{"formula": "hexagonal silicon carbide", "sg": "P-6m2, #187", "xc": "SCAN", "volume [Å³/atom]": 10.9, "experiment": "SiC (R3m): volume = 10.35 Å³/atom (diffraction)"}
{"formula": "rhombohedral PtB₂CrO₆", "sg": "R-3, #148", "xc": "PBE+U", "volume [Å³/atom]": 9.6}
{"formula": "tetragonal indium scandium nickel oxide InScNiO₄", "sg": "I4mm, #107", "xc": "MACE-MPA-0 (machine-learned potential)", "volume [Å³/atom]": 11.7}
{"formula": "spinel magnesium indium sulfide", "xc": "GGA-PBEsol", "volume [Å³/atom]": 22.2, "experiment": "volume = 21.80 Å³/atom (diffraction)"}